First-principles data

## CaAg₂Sn (Fm-3m, no. 225)
DFT (r2SCAN) results
volume per atom: 21.5 Å^3/atom

## RhPt (Pmmn, no. 59)
DFT (r2SCAN) results
volume per atom: 14.5 Å^3/atom

## ReOs3 (P63/mmc)
DFT (r2SCAN) results
volume per atom: 14.2 Å^3/atom

## Ra2OsO5(OH) (Cm)
DFT (r2SCAN) results
volume per atom: 15.5 Å^3/atom

## Ba₄BiIr₃O₁₂ (C2/m, no. 12)
DFT (r2SCAN) results
volume per atom: 15.0 Å^3/atom
measured: volume 15.07 Å³/atom (298 K, diffraction)

## AgCoF₄ (C2/m, no. 12)
r2SCAN+U results
volume per atom: 13.6 Å^3/atom

## Fr₂WBr₆ (Fm-3m, no. 225)
r2SCAN+U+rVV10 results
volume per atom: 35.0 Å^3/atom

## TlVI4 (P-1)
r2SCAN+U+rVV10 results
volume per atom: 37.2 Å^3/atom

## PuTa₃O₁₀ (Fddd, no. 70)
r2SCAN+U results
volume per atom: 13.6 Å^3/atom

## SrCaAuSi₃ (Fmmm, no. 69)
DFT (r2SCAN) results
volume per atom: 22.4 Å^3/atom

## (C₄H₆O₂N₂)(C₂H₂O₄)·2H₂O (P-1, no. 2)
r2SCAN+rVV10 results
volume per atom: 8.5 Å^3/atom
measured: volume 8.99 Å³/atom (120 K, diffraction)

## Na₂Sb₄O₇ (C2/c, no. 15)
DFT (r2SCAN) results
volume per atom: 18.3 Å^3/atom
measured: volume 17.61 Å³/atom (diffraction)

## Ti₂Ga₃ (Fdd2, no. 43)
DFT (r2SCAN) results
volume per atom: 15.6 Å^3/atom
measured: Ti2Ga3 (P4/m): volume 15.84 Å³/atom (diffraction)

## CoPt3 (P4/mmm)
DFT (r2SCAN) results
volume per atom: 14.3 Å^3/atom
measured: CoPt3 (Pm-3m): volume 14.06 Å³/atom (diffraction)

## ScMg₂Ir₂ (Cmmm, no. 65)
DFT (r2SCAN) results
volume per atom: 17.9 Å^3/atom

## NaCeSn₂Cl₈ (P-1, no. 2)
r2SCAN+U results
volume per atom: 30.4 Å^3/atom

## K₂RuCl₆ (potassium hexachlororuthenate(IV)) (C2/m, no. 12)
r2SCAN+rVV10 results
volume per atom: 24.9 Å^3/atom

## CeEuCo₂Ge₂C (Cm, no. 8)
DFT (r2SCAN) results
volume per atom: 17.4 Å^3/atom

## AcBeBrF₄ (C2/m, no. 12)
DFT (r2SCAN) results
volume per atom: 18.3 Å^3/atom

## La3SbO3 (C2/m)
DFT (r2SCAN) results
volume per atom: 22.2 Å^3/atom
measured: volume 22.02 Å³/atom (293 K, diffraction)

## MnAmI₆ (C2/m, no. 12)
r2SCAN+U+rVV10 results
volume per atom: 39.9 Å^3/atom

## Ni3Pd2Pt3 (C2/m)
DFT (r2SCAN) results
volume per atom: 13.8 Å^3/atom

## Zr₂PdCu₂ (P4/mbm, no. 127)
DFT (r2SCAN) results
volume per atom: 16.7 Å^3/atom

## Ca₈AuAs₅ (I-4, no. 82)
r2SCAN+rVV10 results
volume per atom: 25.3 Å^3/atom